- SrMgNi(PO4)2 (P-1): r²SCAN+U ∂Eg/∂p -39.7 meV/GPa, calculated band-gap deformation potential dE_g/d ln V 2.96 eV, calculated derivative of the smallest direct gap with respect to ln V 2.89 eV, logarithmic derivative of the magnetic moment with respect to volume 0.02, bulk modulus 74.7 GPa
- rhombohedral KNbO3 (R3m): r²SCAN ∂Eg/∂p -52.1 meV/GPa, calculated band-gap deformation potential dE_g/d ln V 6.50 eV, calculated derivative of the smallest direct gap with respect to ln V 7.55 eV, bulk modulus 125 GPa [observed: KNbO3 (Amm2): bulk modulus 142 GPa (high-pressure X-ray diffraction)]
- CaNi2TeO6 (R3): r²SCAN+U ∂Eg/∂p 20.5 meV/GPa, calculated band-gap deformation potential dE_g/d ln V -3.13 eV, calculated derivative of the smallest direct gap with respect to ln V -2.92 eV, logarithmic derivative of the magnetic moment with respect to volume 0.08, bulk modulus 153 GPa
- Bi2RuO6 (C2/m): r²SCAN ∂Eg/∂p -1.6 meV/GPa, calculated band-gap deformation potential dE_g/d ln V 0.18 eV, calculated derivative of the smallest direct gap with respect to ln V 0.07 eV, logarithmic derivative of the magnetic moment with respect to volume 1.20, bulk modulus 107 GPa
- TlH3As4O12 (P1): r²SCAN ∂Eg/∂p -166 meV/GPa, calculated band-gap deformation potential dE_g/d ln V 4.17 eV, calculated derivative of the smallest direct gap with respect to ln V 4.09 eV, bulk modulus 25.0 GPa
- C7H8ClNO6 (P-1): r²SCAN+rVV10 ∂Eg/∂p -126 meV/GPa, calculated band-gap deformation potential dE_g/d ln V 1.92 eV, calculated derivative of the smallest direct gap with respect to ln V 1.52 eV, bulk modulus 15.2 GPa
- C20H44Li2N4 (P-1): r²SCAN+rVV10 ∂Eg/∂p 216 meV/GPa, calculated band-gap deformation potential dE_g/d ln V -2.44 eV, calculated derivative of the smallest direct gap with respect to ln V -2.58 eV, bulk modulus 11.3 GPa
- Ba2CuGaS4 (P21/m): r²SCAN ∂Eg/∂p -45.1 meV/GPa, calculated band-gap deformation potential dE_g/d ln V 2.46 eV, calculated derivative of the smallest direct gap with respect to ln V 2.52 eV, bulk modulus 54.4 GPa
- C4H7LiO6 (P21/c): r²SCAN+rVV10 ∂Eg/∂p -20.2 meV/GPa, calculated band-gap deformation potential dE_g/d ln V 0.38 eV, bulk modulus 18.8 GPa
- GaSbO3 (R-3): r²SCAN+rVV10 ∂Eg/∂p -112 meV/GPa, calculated band-gap deformation potential dE_g/d ln V 2.74 eV, calculated derivative of the smallest direct gap with respect to ln V 2.75 eV, bulk modulus 24.4 GPa
- beta-potassium ditelluride (P63/mmc): r²SCAN+rVV10 ∂Eg/∂p -2.1 meV/GPa, calculated band-gap deformation potential dE_g/d ln V 0.03 eV, calculated derivative of the smallest direct gap with respect to ln V 0.03 eV, bulk modulus 14.6 GPa
- Ba2Sm2Fe4O11 (Cmmm): r²SCAN+U (remark: 4f levels left out; 4f moments left out) ∂Eg/∂p -7.1 meV/GPa, calculated band-gap deformation potential dE_g/d ln V 1.13 eV, logarithmic derivative of the magnetic moment with respect to volume 0.14, bulk modulus 160 GPa
- CaCrIrO6 (P-31c): r²SCAN ∂Eg/∂p -3.9 meV/GPa, calculated band-gap deformation potential dE_g/d ln V 0.39 eV, calculated derivative of the smallest direct gap with respect to ln V 0.32 eV, logarithmic derivative of the magnetic moment with respect to volume 0.47, bulk modulus 102 GPa
- Pr2SbO5F (P21/c): r²SCAN (remark: 4f levels left out) ∂Eg/∂p 51.6 meV/GPa, calculated band-gap deformation potential dE_g/d ln V -7.91 eV, calculated derivative of the smallest direct gap with respect to ln V -7.31 eV, bulk modulus 153 GPa
- BaMnSbF (P4/nmm): r²SCAN+rVV10 ∂Eg/∂p -15.3 meV/GPa, calculated band-gap deformation potential dE_g/d ln V 0.73 eV, calculated derivative of the smallest direct gap with respect to ln V 0.80 eV, logarithmic derivative of the magnetic moment with respect to volume 0.21, bulk modulus 47.6 GPa
- Ba4YFe3O12 (P-1): r²SCAN+U ∂Eg/∂p -11.4 meV/GPa, calculated band-gap deformation potential dE_g/d ln V 1.23 eV, calculated derivative of the smallest direct gap with respect to ln V 2.77 eV, logarithmic derivative of the magnetic moment with respect to volume 0.37, bulk modulus 108 GPa
- Sr2PN3 (Cmcm): r²SCAN ∂Eg/∂p 5.2 meV/GPa, calculated band-gap deformation potential dE_g/d ln V -0.56 eV, calculated derivative of the smallest direct gap with respect to ln V -0.71 eV, bulk modulus 109 GPa
- Ca2MgIrO6 (P21/c): r²SCAN ∂Eg/∂p -9.3 meV/GPa, calculated band-gap deformation potential dE_g/d ln V 1.37 eV, calculated derivative of the smallest direct gap with respect to ln V 1.37 eV, logarithmic derivative of the magnetic moment with respect to volume 0.17, bulk modulus 148 GPa
- Y3CoAlS7 (P63): r²SCAN ∂Eg/∂p -50.8 meV/GPa, calculated band-gap deformation potential dE_g/d ln V 3.35 eV, calculated derivative of the smallest direct gap with respect to ln V 3.27 eV, logarithmic derivative of the magnetic moment with respect to volume -0.02, bulk modulus 65.9 GPa
- Ba2OTe (P4/nmm): r²SCAN+rVV10 ∂Eg/∂p -54.3 meV/GPa, calculated band-gap deformation potential dE_g/d ln V 2.20 eV, calculated derivative of the smallest direct gap with respect to ln V 2.20 eV, bulk modulus 40.4 GPa
- GaF2 (C2/c): r²SCAN ∂Eg/∂p -116 meV/GPa, calculated band-gap deformation potential dE_g/d ln V 4.66 eV, calculated derivative of the smallest direct gap with respect to ln V 4.66 eV, bulk modulus 40.1 GPa
- Ca3V2O8 (C2/m): r²SCAN ∂Eg/∂p 34.8 meV/GPa, calculated band-gap deformation potential dE_g/d ln V -2.37 eV, calculated derivative of the smallest direct gap with respect to ln V -2.46 eV, bulk modulus 68.0 GPa [observed: Ca3V2O8 (trigonal whitlockite-related, R3c): bulk modulus 69 GPa (296 K, high-pressure synchrotron powder XRD)]
- SrTaAsO6 (P312): r²SCAN ∂Eg/∂p 19.7 meV/GPa, calculated band-gap deformation potential dE_g/d ln V -1.96 eV, calculated derivative of the smallest direct gap with respect to ln V -1.13 eV, bulk modulus 99.3 GPa
- K3NaZr2Te6 (C2/m): r²SCAN+rVV10 ∂Eg/∂p -79.1 meV/GPa, calculated band-gap deformation potential dE_g/d ln V 2.30 eV, calculated derivative of the smallest direct gap with respect to ln V 0.32 eV, bulk modulus 29.1 GPa
- NiScO(BO3) (Pmc21): r²SCAN+U ∂Eg/∂p -6.4 meV/GPa, calculated band-gap deformation potential dE_g/d ln V 1.04 eV, calculated derivative of the smallest direct gap with respect to ln V 1.03 eV, logarithmic derivative of the magnetic moment with respect to volume 0.02, bulk modulus 161 GPa
- Cu2FeGeS4 (I-42m): r²SCAN ∂Eg/∂p -16.7 meV/GPa, calculated band-gap deformation potential dE_g/d ln V 1.38 eV, calculated derivative of the smallest direct gap with respect to ln V 1.16 eV, logarithmic derivative of the magnetic moment with respect to volume 0.16, bulk modulus 82.6 GPa
- C14H32Br6P2Se (P-1): r²SCAN+rVV10 ∂Eg/∂p 60.8 meV/GPa, calculated band-gap deformation potential dE_g/d ln V -0.83 eV, calculated derivative of the smallest direct gap with respect to ln V -0.88 eV, bulk modulus 13.7 GPa
- BaCa2SbAs (P4mm): r²SCAN+rVV10 ∂Eg/∂p -29.7 meV/GPa, calculated band-gap deformation potential dE_g/d ln V 0.81 eV, calculated derivative of the smallest direct gap with respect to ln V 0.82 eV, bulk modulus 27.3 GPa
- Ca3CuIrO6 (C2/c): r²SCAN ∂Eg/∂p -2.0 meV/GPa, calculated band-gap deformation potential dE_g/d ln V 0.23 eV, calculated derivative of the smallest direct gap with respect to ln V 0.21 eV, logarithmic derivative of the magnetic moment with respect to volume 0.29, bulk modulus 118 GPa
- AgAsSe2 (R-3m): r²SCAN ∂Eg/∂p -17.8 meV/GPa, calculated band-gap deformation potential dE_g/d ln V 1.26 eV, calculated derivative of the smallest direct gap with respect to ln V -0.66 eV, bulk modulus 70.8 GPa
- Mg14ZnCrO16 (Pmmm): r²SCAN+U ∂Eg/∂p -7.2 meV/GPa, calculated band-gap deformation potential dE_g/d ln V 1.20 eV, logarithmic derivative of the magnetic moment with respect to volume 0.05, bulk modulus 167 GPa
- CaMgP2Se6 (R3): r²SCAN+rVV10 ∂Eg/∂p -16.2 meV/GPa, calculated band-gap deformation potential dE_g/d ln V 0.34 eV, calculated derivative of the smallest direct gap with respect to ln V 0.29 eV, bulk modulus 20.9 GPa